Calculated properties

trigonal HfPd2S6 (space group P-3m1) | r2SCAN+rVV10 | bulk modulus B: 43 GPa
tetragonal Al2MgS4(100) (space group I-4) | DFT-r2SCAN | surface energy: 0.7 J/m^2
trigonal AsBeHSr (space group P3m1), temperature: 300, grain: 50 | Boltzmann equation in PET-MAD, on a structure that the potential relaxed and DFT didn't | Tr(κ_L)/3 at room temperature (BTE, ML interatomic potential): 16.23 W m-1 K-1 | BTE-calculated κ_latt in the direction of easiest heat flow at room temperature (ML interatomic potential): 18.66 W m-1 K-1 | smallest eigenvalue of κ_lat (ML potential, phonon BTE, T = 300 K): 11.36 W m-1 K-1 | max-to-min anisotropy ratio of the phonon thermal conductivity at room temperature from BTE calculations with a machine-learned force field: 1.64 | directionally averaged lattice thermal conductivity κ_L of the isotopically pure crystal at room temperature from the phonon BTE with an ML potential: 16.59 W m-1 K-1 | average fractional linewidth Γ/ω at room temperature from the phonon BTE with an ML potential: 0.38 %
BeB2N2 (space group P3m1) | DFT-r2SCAN | formation energy from the elements: -0.7 eV/atom
monoclinic KNa8O3S9V3 (space group Cc) | DFT-PBEsol | bulk modulus B: 27 GPa
rhombohedral Lu2O3 (space group R-3c) | DFT-r2SCAN | rigidity modulus: 76 GPa | Young's modulus (Y): 198 GPa [lab value: Lu2O3 (Ia-3): Young's modulus 204 GPa; Lu2O3 (Mn2O3 type, Ia-3): shear modulus 69.31 GPa (polycrystal, 293 K, 96% dense, resonance)]
orthorhombic Ag4Ba4K2Li2Po3Te9 (space group Pmm2) | DFT-PBEsol | bulk modulus B: 33 GPa
orthorhombic AuBa2P (space group Cmcm) | strained cells' stresses (r2SCAN+rVV10) | longitudinal (P-wave) modulus fed into AMSET: 71 GPa
triclinic Ag2Cs2Cu2TaTe8V (space group P1) | r2SCAN+rVV10 | ρ: 5.86 g/cm3 | E_hull (compound itself excluded from the hull): 27 meV/atom | cohesive energy of the solid: 3.62 eV/atom
SrPbLuTaO6 (space group P21), (100) surface | DFT-r2SCAN | surface energy: 1.2 J/m^2
hexagonal Al2RuZr6 (space group P-62m) | Meep, on r2SCAN | wire-grid PER at 365 nm: 31.0 dB | wire-grid transmission for the passed polarisation at 365 nm: 66 %
tetragonal O6Pb2Sn (space group P4_2/mnm), temperature: 300, grain: 50 | Boltzmann equation in PET-MAD, on a structure that the potential relaxed and DFT didn't | Tr(κ_L)/3 at room temperature (BTE, ML interatomic potential): 13.43 W m-1 K-1 | BTE-calculated κ_latt in the direction of easiest heat flow at room temperature (ML interatomic potential): 13.93 W m-1 K-1 | smallest eigenvalue of κ_lat (ML potential, phonon BTE, T = 300 K): 12.42 W m-1 K-1 | max-to-min anisotropy ratio of the phonon thermal conductivity at room temperature from BTE calculations with a machine-learned force field: 1.12 | directionally averaged lattice thermal conductivity κ_L of the isotopically pure crystal at room temperature from the phonon BTE with an ML potential: 13.52 W m-1 K-1 | average fractional linewidth Γ/ω at room temperature from the phonon BTE with an ML potential: 1.36 %
BaV2Si4O12 (space group C2/m) | r2SCAN+U (remark: the magnetic order is undecided) | largest site-resolved magnetic moment: 1.51 μ_B | volume magnetization μ_0M: 0.00 T | energy by which FM order is favored over the best competing order: 0.0 meV per magnetic atom
monoclinic BiMgNa3Se (space group Cc) | DFT-HSE06 | calculated band-gap energy: 1.1 eV
PdBr2 (space group Pnnm), temperature: 300 | derived from AMSET without the carriers' screening of phonons (r2SCAN's bands fitted to HSE06's, with spin-orbit coupling), and from the phonons' Boltzmann equation (r2SCAN+rVV10) | dimensionless figure of merit at 600 K, optimised over electron concentration, with the phonon thermal conductivity scaled from 300 K: 0.59
tetragonal Ag3Mn (space group P4/nmm) | DFT-PBEsol | ρ_el-ph (T = 300 K, lowest-resistivity direction): 9.71 uOhm cm | abs(mean current spin polarization), e–ph scattering only: 0.00 % | maximum spin polarization of the phonon-limited current over all directions: 0.00 %
TiAl3-type Pd3Ta | DFT-r2SCAN | formation energy from the elements: -0.5 eV/atom [lab value: formation enthalpy -144.4 kJ/mol (direct synthesis calorimetry at 1473 K)]
Ba2NiTeO6 (space group Fm-3m) | DFT-HSE06 | highest Γ-point phonon frequency without LO–TO splitting (HSE06): 733 cm⁻¹ | IR intensity of the strongest mode (HSE06): 2734 km/mol per formula unit | HSE06 total integrated infrared absorption intensity per unit volume: 53.84 km/mol per Å³ | fraction of the total IR intensity in the strongest line (HSE06): 38 % [lab value: Ba2NiTeO6 (R-3m): highest zone-centre phonon 750.7 cm⁻¹ (powder, Raman at ambient conditions)]
orthorhombic Hf2N4SrY (space group Imma) | r2SCAN, for the best-conducting or the mean polarisation | ħω at interband Im ε = 1 (best-conducting or mean polarization): 1.13 eV | lowest plasmon excitation energy (polarization-averaged or polarized along the best-conducting direction): 1.78 eV
monoclinic GeIr2S3 (space group P2_1), temperature: 300, grain: 20 | Boltzmann equation in PET-MAD, on a structure that the potential relaxed and DFT didn't | Tr(κ_L)/3 at room temperature (BTE, ML interatomic potential): 10.52 W m-1 K-1 | BTE-calculated κ_latt in the direction of easiest heat flow at room temperature (ML interatomic potential): 12.20 W m-1 K-1 | smallest eigenvalue of κ_lat (ML potential, phonon BTE, T = 300 K): 8.91 W m-1 K-1 | max-to-min anisotropy ratio of the phonon thermal conductivity at room temperature from BTE calculations with a machine-learned force field: 1.37 | directionally averaged lattice thermal conductivity κ_L of the isotopically pure crystal at room temperature from the phonon BTE with an ML potential: 10.66 W m-1 K-1 | average fractional linewidth Γ/ω at room temperature from the phonon BTE with an ML potential: 0.78 %
orthorhombic Cu5O8Pt2Zn (space group Immm) | r2SCAN+U (remark: the magnetic order is undecided) | energy by which FM order is favored over the best competing order: -21 meV per magnetic atom
monoclinic C6Cs3K3Pd2Pt (space group Cm), temperature: 300 | Boltzmann equation in r2SCAN | average lattice thermal conductivity at room temperature (r2SCAN): 2.1 W m-1 K-1 | smallest principal value of the lattice thermal conductivity tensor at room temperature from the Boltzmann transport equation with r²SCAN: 0.71 W m-1 K-1 | lattice thermal conductivity anisotropy ratio κ_max/κ_min at room temperature (BTE, r2SCAN): 6.84 | average relative linewidth ⟨Γ/ω⟩ at room temperature from the r2SCAN phonon Boltzmann equation: 4.18 % | relative coherence contribution to the lattice thermal conductivity at room temperature (BTE, r2SCAN): 16.11 %
rhombohedral Cu4Sn (space group R-3m) | vdW-DF-cx | ρ: 9.19 g/cm3 | E_hull (compound itself excluded from the hull): 46 meV/atom | electronic density of states at the Fermi level N(E_F): 0.24 per eV per atom
tetragonal CrNbO4 (space group P-42_1m) | PBEsol+U (remark: without LO-TO splitting) | maximum zone-center phonon frequency (no LO-TO splitting): 817 cm⁻¹
orthorhombic ReRuTa4 (space group Cmmm) | DFT-r2SCAN | root-mean-square band velocity at E_F: 6.98 10⁵ m/s | plasma energy along the a direction: 5.39 eV | plasma energy along the b direction: 4.22 eV | ω_p,c: 5.13 eV
tetragonal La3N4ORu(001) (space group P4/mbm) | r2SCAN+rVV10 (remark: perhaps lowered by a distortion) | surface energy: 0.7 J/m^2
Tl2ScInS4 (space group R-3m) | r2SCAN+rVV10 | ρ: 6.20 g/cm3 | cohesive energy of the solid: 4.14 eV/atom
cubic Ru2TaTi (space group Fm-3m) | DFT-PBEsol | rigidity modulus: 82 GPa | Young's modulus (Y): 222 GPa
monoclinic AlBe8LiMg2N8 (space group C2/m) | DFT-HSE06 | E_hull (compound itself excluded from the hull): 25 meV/atom
hexagonal Br2Zr (space group P6_3/mmc) | DFT-r2SCAN | ρ: 5.31 g/cm3 | E_hull (compound itself excluded from the hull): -36 meV/atom | cohesive energy of the solid: 4.29 eV/atom [lab value: Br2Zr (phase not stated): density 5 g/cm³]
rhombohedral BiCaF6(01-12) (space group R-3) | DFT-r2SCAN | surface energy: 0.3 J/m^2
trigonal Ag4Li5Sb3(0001) (space group P31m) | DFT-r2SCAN | surface energy: 0.5 J/m^2